When CoAl2 [P-3m1] (at 8 GPa) is calculated with EAM (force field) (remark: without LO-TO splitting), the highest zone-center phonon frequency is 413 cm⁻¹.

We ran PBE+U on cubic perovskite strontium titanium oxide (+1.6% strain along the [111] axis, no transverse cell relaxation) (remark: without LO-TO splitting) and found that its highest zone-center phonon frequency is 521 cm⁻¹. In the lab, unstrained SrTiO3 (cubic perovskite, Pm-3m) shows a highest zone-centre phonon of 546 cm⁻¹ (earlier experimental reports).

We ran DFT (PBE) on SnGeSi6 [P-42m] (+1.5% uniaxial strain along [110]) (remark: without LO-TO splitting) and found that its highest zone-center phonon frequency is 457 cm⁻¹.

When Sn2CO [R-3m] is calculated with SevenNet-l3i5 (machine-learned potential) (remark: without LO-TO splitting), the highest zone-center phonon frequency is 376 cm⁻¹.

We ran DFT (PBE) on ordered Hg0.5Zn0.5Te [P3m1] (remark: without LO-TO splitting) and found that its highest zone-center phonon frequency is 162 cm⁻¹.

When Tl2CdGeTe4 [I-42m] (uniaxial strain ∥ [001]: -1%) is calculated with DFT (PBEsol) (remark: without LO-TO splitting), the highest zone-center phonon frequency is 213 cm⁻¹.

We ran DFT (PBEsol) on PtAu [P4/mmm] ((110) plane strained biaxially by -0.5%) (remark: without LO-TO splitting) and found that its highest zone-center phonon frequency is 179 cm⁻¹.

We ran MEAM (force field) on rock-salt TiC [Fm-3m] (-2% uniaxial strain along [001]) (remark: without LO-TO splitting) and found that its highest zone-center phonon frequency is 731 cm⁻¹.

When W2Mo2S5Se3 [P3m1] (+2.4% biaxial strain in the (0001) plane) is calculated with rVV10 (remark: without LO-TO splitting), the highest zone-center phonon frequency is 407 cm⁻¹.

When CuNiAl3 [P3m1] is calculated with EAM (force field) (remark: without LO-TO splitting), the highest zone-center phonon frequency is 308 cm⁻¹.

When ZB indium monophosphide is calculated with PBE+D3 (remark: without LO-TO splitting), the highest zone-center phonon frequency is 290 cm⁻¹. Experiment gives it a highest zone-centre phonon of 302 cm⁻¹ (zinc blende, confocal micro-Raman).

When YGa2Al3N6 [Cm] is calculated with PET-OMat-S (machine-learned potential) (remark: without LO-TO splitting), the highest zone-center phonon frequency is 728 cm⁻¹.

When AlB2-type hafnium diboride [P6/mmm] is calculated with DFT (PBE) (remark: without LO-TO splitting), the highest zone-center phonon frequency is 805 cm⁻¹.

When TiWCo2 [P4/mmm] is calculated with MACE-MPA-0 (machine-learned potential) (remark: without LO-TO splitting), the highest zone-center phonon frequency is 227 cm⁻¹.

When AlB2-type tantalum diboride [P6/mmm] ([11-20]–[1-100] shear strain: +1.12%) is calculated with PET-MAD-S 1.6 (machine-learned potential) (remark: without LO-TO splitting), the highest zone-center phonon frequency is 842 cm⁻¹.

When a sheet of HgCl2 is calculated with DFT (PBEsol) (remark: without LO-TO splitting), the highest zone-center phonon frequency is 221 cm⁻¹.